DFT results

r²SCAN+SOC gives SnAl<sub>6</sub>In<sub>2</sub>Sb<sub>7</sub> (Imm2) (middle pair) (remark: doubtful: it includes the strain energy of another functional's geometry) a pair interaction energy (negative = attractive) of -0.116 eV.
DFT-r2SCAN predicts that Sn<sub>2</sub>AuLa<sub>5</sub> (Pbam) has a cell parameter a of 8.355 Å, a unit-cell parameter b of 13.02 Å, a length of lattice vector c of 4.883 Å, a density of 7.057 g/cm3, a mean distance to the closest neighbouring atom of 3.168 Å and a smallest interatomic separation of 3.021 Å.
In experiments on CdZn3Se4 (alloy, F-43m), the band gap is 2.46 eV (film, 15 K, photoluminescence). evGW0@PBEsol gives S substituting for Se (next to 4 Zn) in CdZn3Se4 (P-4m2) (1 in 16) a calculated width of the largest electronic gap close to E<sub>F</sub> of 1.870 eV and a calculated electronic gap between occupied and empty levels of 1.870 eV.
N12-SX predicts that a (110)-oriented SrBaSi surface (F-43m) (5.5 Å film) has a calculated bandgap energy of 0.6 eV.
DFT-r2SCAN gives C replacing N (C<sub>N</sub>) in Ga<sub>2</sub>V<sub>3</sub>N (P4<sub>1</sub>32) (25% C) a density of electronic states g(E) within roughly 0.4 eV on either side of the Fermi level of 0.554 states/eV per atom.
DFT-r2SCAN gives a (100)-oriented CuY<sub>2</sub>Se surface (Cmcm) (11.6 Å film) a mean distance to the closest neighbouring atom of 2.784 Å, a z<sub>max</sub> − z<sub>min</sub> of the slab's atomic positions of 10.54 Å and a smallest interatomic separation of 2.635 Å.
HISS gives MnBa<sub>2</sub>B<sub>2</sub>O<sub>6</sub> (C2/m) (remark: not the ground state) a largest atomic spin magnetic moment of 4.487 Bohr magnetons.
BEEF-vdW predicts that In replacing Ga (InGa) (next to 4 N) in Ga<sub>2</sub>NP (R3m) (1 in 16) has a substitution energy E<sub>sub</sub> of 0.4 eV.
DFT-HSE06 predicts that PbSr<sub>3</sub>O<sub>4</sub> (Pm-3m) (remark: doubtful: it includes the strain energy of another functional's geometry) has an energy of mixing ΔE<sub>mix</sub> (reference states: SrO and PbO, both in space group Fm-3m) of -38.57 meV/atom.
DFT-r2SCAN gives CuBeCsS<sub>2</sub> (Cmme) a cell parameter a of 5.565 Å, a unit-cell parameter b of 13.44 Å and a length of lattice vector c of 6.008 Å.
DFT (LDA) predicts that Pb substituting for Sn in stannite Cu2HgSnSe4 (I-42m) (1 in 5) (remark: doubtful: it includes the strain energy of another functional's geometry) has a substitution energy E<sub>sub</sub> of 0.5 eV.
r²SCAN+D3(BJ)-ATM gives a (110)-oriented AlVO<sub>3</sub> surface (P2<sub>1</sub>/m) (10.4 Å film) (remark: not the ground state) an ionisation energy of 4.9 eV.